DFT results

When a (101)-oriented film of GeO2 (≈7-Å-thick layer) is calculated with LDA, the calculated min. direct gap is 2.113 eV. We ran PBE on a (100)-oriented surface of Ga3Ta2 [P4/m, tetragonal] (film 9.6 angstroms in thickness) and found that its E_surf is 1.50 J m-2. When a (100)-oriented surface of ordered Sc0.6Al0.4N [C2/m, monoclinic] (film 13.2 angstroms in thickness) is calculated with r2SCAN, the calculated min. direct gap is 1.217 eV. We ran PBEsol on a neutral Ta self-interstitial (Ta_i) in Ta2O5 [Cmmm, orthorhombic] (Ta-rich case, periodic cell with 28 atoms) and found that its E_f is 2.75 eV. When N-site O (O_N) (next to 6 Hf) in ZrHf3C2N2 [Pmm2, orthorhombic] (25% O-doped) is calculated with PBEsol, the near-Fermi-level density of states (DOS, window half-width ≈ 0.4 eV) is 0.222 states/eV per atom. We ran PBEsol on a (010)-oriented surface of Sn8CuAu [C222, orthorhombic] (film 17.4 angstroms in thickness) and found that its E_surf is 0.45 J m-2. When Mo-site vanadium in Ru3Mo [P63/mmc, hexagonal] (16.7% V-doped) is calculated with PBEsol, the near-Fermi-level density of states (DOS, window half-width ≈ 0.4 eV) is 1.019 states/eV per atom. We ran PBE on Zr-site Nb (Nb_Zr) in Zr2Hf2C3N [C2/m, monoclinic] (doped with 25% niobium, biaxially strained by +0.8% in the ordered crystal's own (10-10) plane) and found that its near-Fermi-level density of states (DOS, window half-width ≈ 0.4 eV) is 0.250 states/eV per atom. When a sheet of In3GaSe4 [Pm] (2 layers) is calculated with r²SCAN+D3(BJ), the directionally averaged hole effective mass (harmonic mean) is 2.416 mₑ. We ran r2SCAN on a (11-20)-oriented surface of ordered CaSe0.5Te0.5 [R3m, rhombohedral] (film 9.5 angstroms in thickness) and found that its E_vac − E_VBM is 5.39 eV. When an ultrathin sheet of ordered InSe0.5S0.5 [Pm, monoclinic] (1-layer-thick film) is calculated with r²SCAN+D3(BJ), the average nearest-neighbor distance ⟨dNN⟩ is 2.555 angstrom, the vertical distance between the top and bottom atoms is 5.422 angstrom, the unit-cell parameter a is 3.941 angstrom and the cell parameter along the b axis is 6.814 angstrom. When NbWSe2S2 [Pm] is calculated with PBE+D3(BJ) (remark: doubtful), the near-Fermi-level density of states (DOS, window half-width ≈ 0.4 eV) is 0.455 states/eV per atom. We ran PW91 on an ultrathin sheet of 3R-WS2 [R3m, rhombohedral] (1-layer-thick film) and found that its electron affinity χ is 3.80 eV. When a neutral vacant Ba site (Va_Ba) (site 1 of 2) in 4H-MnBaO3 [P63/mmc, hexagonal] (40-atom supercell, referenced to the pure elements) is calculated with BLYP (remark: not the ground state; doubtful: it includes the strain energy of another functional's geometry), the E_f is 7.72 eV. When the (11-20) surface of MgZnSe2 [R3m] (6.1 Å film) is calculated with RPBE, the E_surf is 0.36 J m-2. We ran PBEsol on ordered Ga0.2In0.8Sb [Imm2, orthorhombic] and found that its volume per atom is 33.4 Å^3/atom. When SiGe5C6 [P31m, trigonal] is calculated with LDA, the volume per atom is 11.4 Å^3/atom. We ran r2SCAN on Ga substituting for Si (site 4 of 7) in GeSi7 [P21/m] (1 in 28) and found that its unit-cell parameter a is 6.684 angstrom, its cell parameter along the b axis is 3.875 angstrom, its length of lattice vector c is 12.86 angstrom, its mean dopant-site bond length (CN = 4) is 2.392 angstrom and its ΔV/V (per-atom volumes) is 0.438 %. We ran PBEsol on hcp Cd [P63/mmc] and found that its near-Fermi-level density of states (DOS, window half-width ≈ 0.2 eV) is 0.265 states/eV per atom and its avg. Fermi velocity vF is 12.09 10⁵ m/s. We ran rSCAN on the (111) surface of Au [Im-3m] (9.4 Å film) (remark: doubtful: it includes the strain energy of another functional's geometry) and found that its E_surf is 1.03 J m-2. In experiments on Au (Fm-3m), the mean surface energy is 1.41 J/m² (near melting point). When TiN is calculated with PBEsol, the near-Fermi-level density of states (DOS, window half-width ≈ 0.4 eV) is 0.395 states/eV per atom. We ran PBE on Si-site Al (Al_Si) in rutile-type SiO2 (substituted fraction x = 1/16) and found that its calculated largest energy gap near the Fermi level is 5.012 eV and its calculated occupied-unoccupied gap is 0.000 eV. Experiment gives undoped SiO2 (P42/mnm) an optical gap of 8.75 eV (single crystal, 290 K, optical absorption threshold). We ran PBEsol on a (110)-oriented surface of NaCl-type GdS (film 3.9 angstroms in thickness) (remark: not the ground state) and found that its magnetic moment per atom is 3.67 μB per atom. When a (11-20)-oriented surface of AlGa2AsSb2 [P3m1, trigonal] (film 6.4 angstroms in thickness) is calculated with SCAN, the E_vac − E_VBM is 5.04 eV.